First-principles data

With PBEsol, we obtain for the (11-20) surface of InBP2 (space group R3m) (5.4 Å film) a surface energy of 0.2 J/m2.
Calculations on a two-dimensional structure of monoclinic ZrSnTe₄ (space group P2/m) (2 layers) with PBE+D3(BJ) (remark: doubtful: the k-mesh, or the interpolation on it, may be too coarse) yield a density of states within about 0.2 eV of the Fermi level of 0.341 states/eV per atom.
Calculations on a neutral Sn vacancy in orthorhombic SnGe₃ (space group Fmm2) (32-atom cell, Sn-rich) with PBE (remark: doubtful: it includes the strain energy of another functional's geometry) yield a defect formation energy of 1.7 eV.
Calculations on the (10-10) surface of WAl5 (space group P6322) (8.4 Å film) with LDA yield a density of states within about 0.2 eV of the Fermi level of 0.494 states/eV per atom.
Calculations on the (112̄0) hexagonal Sr₂AgAuBi₂ surface (space group P6̄m2) (9.8 Å film) with HSE06+D3(BJ) yield an electron affinity of 3.4 eV.
Calculations on the (001) rocksalt barium selenide surface (6.6 Å film) with PBEsol+SOC yield a computed smallest direct gap of 1.837 eV. When bulk BaSe (NaCl type, Fm-3m) is measured, the smallest direct gap is 3.66 eV (single crystal, 2 K, direct gap at X point).
With PET-OMat-S+D3(BJ) (machine-learned potential), we obtain for a two-dimensional structure of 3R-molybdenum diselenide (space group R3m) (2 layers) a cleavage energy of 0.6 J/m2.
With PBE, we obtain for a two-dimensional structure of Ge₃Sb₆Se₂STe₉ (remark: doubtful) an ionization energy of 4.9 eV.
With optB88-vdW, we obtain for Pt3Cd (space group Pm-3m) a density of states within about 0.4 eV of the Fermi level of 0.811 states/eV per atom.
With PBE, we obtain for the (112̄0) 2H-silver cobalt oxide surface (7.2 Å film) a work function of 4.5 eV.
Calculations on the (112̄0) rhombohedral In₂Al₃As₅ surface (space group R3m) (6.2 Å film) with LDA (remark: doubtful: it includes the strain energy of another functional's geometry) yield a surface energy of 0.8 J/m2.
With HSE06@PBE, we obtain for the (112̄0) CuPt-type InAlP₂ surface (8.0 Å film) a computed smallest direct gap of 2.459 eV. As measured, Al0.5In0.5P (alloy, F-43m) has a smallest direct gap of 2.69 eV (film, 5 K).